Simulation summary

At the DFT-PBEsol level, LuIr3B2 (P6/mmm) shows an a of 5.391 angstrom, a lattice parameter c of 3.103 angstrom, a calculated density of 16.43 g/cm³ and an average nearest-neighbor distance ⟨d$_{NN}$⟩ of 2.349 angstrom.
As measured, Cu3Sn (Pmmn) has a = 4.32, b = 5.49, c = 4.74 Å (diffraction, on the paper's own axes). As measured, unstrained Cu3Sn (orthorhombic Cu3Ti type, Pmmn) has a density of 8.9 g/cm³. According to DFT-PBEsol, ε-Cu$_3$Sn (Pmmn) (-2% uniaxial strain along [001]) has an a of 4.294 angstrom, a unit cell dimension b of 5.490 angstrom, a lattice parameter c of 4.687 angstrom, a calculated density of 9.299 g/cm³, an average nearest-neighbor distance ⟨d$_{NN}$⟩ of 2.601 angstrom and a shortest Sn–neighbor distance in the first coordination shell of 2.690 angstrom.
At the DFT-r2SCAN level, In3Ga2AlSb6 (C222) shows an a of 6.340 angstrom, a unit cell dimension b of 19.01 angstrom, a lattice parameter c of 6.375 angstrom, a calculated density of 5.365 g/cm³ and an average nearest-neighbor distance ⟨d$_{NN}$⟩ of 2.718 angstrom.
According to DFT-PBE, a sheet of NbMoS4 has an a of 3.277 angstrom, a unit cell dimension b of 5.680 angstrom, an average nearest-neighbor distance ⟨d$_{NN}$⟩ of 2.431 angstrom, a z$_{max}$ − z$_{min}$ of the atomic positions of 3.126 angstrom, a shortest Nb–neighbor distance in the first coordination shell of 2.456 angstrom and a maximum first-shell bond length around niobium of 2.478 angstrom.
Measurements on unstrained MnSi (B20, P213) find a = 4.558 Å (powder, 298 K, XRD Rietveld refinement). Measurements on unstrained MnSi (P213) find a density of 5.9 g/cm³ (288 K). At the DFT (LDA) level, B20 MnSi (P2$_1$3) (+1.6% uniaxial strain along [111]) shows an a of 4.449 angstrom, a calculated density of 6.264 g/cm³, an average nearest-neighbor distance ⟨d$_{NN}$⟩ of 2.250 angstrom, a shortest Mn–neighbor distance in the first coordination shell of 2.243 angstrom, a maximum first-shell bond length around manganese of 2.760 angstrom and a mean ε$_{trans}$ of -0.325 %.
According to DFT-PBEsol, Co2Cu3 (R-3m) (-1.5% biaxial strain in the (0001) plane) has an a of 2.433 angstrom, a lattice parameter c of 31.38 angstrom, a calculated density of 9.553 g/cm³, an average nearest-neighbor distance ⟨d$_{NN}$⟩ of 2.433 angstrom, a shortest Cu–neighbor distance in the first coordination shell of 2.433 angstrom and a maximum first-shell bond length around copper of 2.540 angstrom.
According to DFT-r2SCAN, YScAlN3 (Cm) has an a of 16.50 angstrom, a unit cell dimension b of 3.185 angstrom, a lattice parameter c of 5.529 angstrom, a calculated density of 4.897 g/cm³, an average nearest-neighbor distance ⟨d$_{NN}$⟩ of 2.191 angstrom and a β (conventional cell) of 108.8 °.
At the DFT-PBE level, orthorhombic In$_3$P$_2$As (Imm2) (+3% uniaxial strain along [100]) shows an a of 4.397 angstrom, a unit cell dimension b of 12.80 angstrom, a lattice parameter c of 5.934 angstrom, a calculated density of 4.785 g/cm³, an average nearest-neighbor distance ⟨d$_{NN}$⟩ of 2.600 angstrom and a shortest P–neighbor distance in the first coordination shell of 2.584 angstrom.
At the DFT-r2SCAN level, orthorhombic Hf$_2$AlN$_3$ (Immm) (at 12 GPa) shows an a of 3.000 angstrom, a unit cell dimension b of 4.374 angstrom, a lattice parameter c of 9.289 angstrom, a calculated density of 11.61 g/cm³, an average nearest-neighbor distance ⟨d$_{NN}$⟩ of 2.091 angstrom and an average distance from the Al site to its 6 nearest neighbors of 2.079 angstrom.
According to DFT-PBE, Ga4AlP5 (Imm2) (-2.4% biaxial strain in the (001) plane) has an a of 3.802 angstrom, a unit cell dimension b of 19.00 angstrom, a lattice parameter c of 5.614 angstrom, a calculated density of 3.774 g/cm³, an average nearest-neighbor distance ⟨d$_{NN}$⟩ of 2.361 angstrom and a shortest Al–neighbor distance in the first coordination shell of 2.360 angstrom.
At the DFT-PBE level, tetragonal TiNb$_2$MoCo$_8$ (P$\bar{4}$m2) shows an a of 4.722 angstrom, a lattice parameter c of 6.677 angstrom, a calculated density of 8.933 g/cm³, an average nearest-neighbor distance ⟨d$_{NN}$⟩ of 2.483 angstrom, a shortest Nb–neighbor distance in the first coordination shell of 2.721 angstrom and a maximum first-shell bond length around niobium of 2.925 angstrom.
At the DFT-PBEsol level, Ru2Ni2SiGe (P3m1) (at 2.5 GPa) shows an a of 4.033 angstrom, a lattice parameter c of 5.115 angstrom, a calculated density of 9.683 g/cm³, an average nearest-neighbor distance ⟨d$_{NN}$⟩ of 2.429 angstrom and a d$_{avg}$ (Ru site to first-shell neighbours) of 2.626 angstrom.
According to DFT-PBE, rhombohedral In$_2$CTe (R3m) (+1% biaxial strain in the (0001) plane) has an a of 4.053 angstrom, a lattice parameter c of 22.00 angstrom, a calculated density of 5.878 g/cm³, an average nearest-neighbor distance ⟨d$_{NN}$⟩ of 2.402 angstrom, a shortest In–neighbor distance in the first coordination shell of 2.201 angstrom and a maximum first-shell bond length around indium of 2.365 angstrom.
According to DFT-PBE, tetragonal CuGaSeTe (P4/mmm) has an a of 3.874 angstrom, a lattice parameter c of 5.586 angstrom, a calculated density of 6.731 g/cm³ and an average nearest-neighbor distance ⟨d$_{NN}$⟩ of 2.739 angstrom.
According to DFT-PBE, rhombohedral ordered AlAs$_{0.75}$Sb$_{0.25}$ (R3m) (at 8 GPa) has an a of 3.998 angstrom, a lattice parameter c of 39.29 angstrom, a calculated density of 4.164 g/cm³, an average nearest-neighbor distance ⟨d$_{NN}$⟩ of 2.424 angstrom, a shortest As–neighbor distance in the first coordination shell of 2.399 angstrom and a maximum first-shell bond length around arsenic of 2.428 angstrom.
According to DFT-PBE, trigonal ordered Cd$_{0.25}$Hg$_{0.25}$Zn$_{0.5}$S (P3m1) (-3% biaxial strain in the (0001) plane) has an a of 3.894 angstrom, a lattice parameter c of 13.61 angstrom, a calculated density of 5.314 g/cm³, an average nearest-neighbor distance ⟨d$_{NN}$⟩ of 2.413 angstrom, a shortest Cd–neighbor distance in the first coordination shell of 2.506 angstrom and a maximum first-shell bond length around cadmium of 2.527 angstrom.
Measurements on Rh (Fm-3m) find a = 3.8 Å (fcc) and a density of 12.44 g/cm³ (fcc, 293 K). At the DFT-PBE level, face-centered cubic Rh shows an a of 3.839 angstrom, a calculated density of 12.08 g/cm³ and an average nearest-neighbor distance ⟨d$_{NN}$⟩ of 2.715 angstrom.
According to DFT-PBEsol, Ga4Al2N3P3 (P3m1) (+2% biaxial strain in the (0001) plane) has an a of 3.550 angstrom, a lattice parameter c of 17.13 angstrom, a calculated density of 4.156 g/cm³, an average nearest-neighbor distance ⟨d$_{NN}$⟩ of 2.073 angstrom, a shortest Al–neighbor distance in the first coordination shell of 1.881 angstrom and a maximum first-shell bond length around aluminum of 2.098 angstrom.
In experiments on ThAs2 (P4/nmm), a = 4.09, c = 8.57 Å (Fe2As type). At the DFT-r2SCAN level, tetragonal ThAs$_2$ shows an a of 4.106 angstrom, a lattice parameter c of 8.624 angstrom, a calculated density of 8.721 g/cm³ and an average nearest-neighbor distance ⟨d$_{NN}$⟩ of 2.960 angstrom.
At the DFT-r2SCAN level, monoclinic Ta$_6$CN$_2$ (C2/m) shows an a of 11.15 angstrom, a unit cell dimension b of 3.100 angstrom, a lattice parameter c of 7.252 angstrom, a calculated density of 15.34 g/cm³, an average nearest-neighbor distance ⟨d$_{NN}$⟩ of 2.179 angstrom and a β (conventional cell) of 103.6 °.
According to DFT-PBEsol, orthorhombic WS$_3$ (Imma) (+2% biaxial strain in the (010) plane) has an a of 6.845 angstrom, a unit cell dimension b of 8.065 angstrom, a lattice parameter c of 5.612 angstrom, a calculated density of 6.003 g/cm³, an average nearest-neighbor distance ⟨d$_{NN}$⟩ of 2.290 angstrom and a shortest W–neighbor distance in the first coordination shell of 2.325 angstrom.
Experimentally, Mg2Ni (P6222) has a = 5.19, c = 13.21 Å (Mg2Ni type) and a density of 3.46 g/cm³ (Mg2Ni type). According to DFT-PBEsol, hexagonal Mg$_2$Ni has an a of 5.142 angstrom, a lattice parameter c of 13.07 angstrom, a calculated density of 3.571 g/cm³ and an average nearest-neighbor distance ⟨d$_{NN}$⟩ of 2.617 angstrom.
According to PBE+D3(BJ), hexagonal B$_4$N$_3$P (P$\bar{6}$m2) has an a of 2.722 angstrom, a lattice parameter c of 13.33 angstrom, a calculated density of 2.256 g/cm³ and an average nearest-neighbor distance ⟨d$_{NN}$⟩ of 1.571 angstrom.
At the rev-vdW-DF2 level, PbBrI (P3m1) shows an a of 4.494 angstrom, a lattice parameter c of 6.640 angstrom, a calculated density of 5.919 g/cm³, an average nearest-neighbor distance ⟨d$_{NN}$⟩ of 3.127 angstrom, a shortest Pb–neighbor distance in the first coordination shell of 3.071 angstrom and a maximum first-shell bond length around lead of 3.238 angstrom.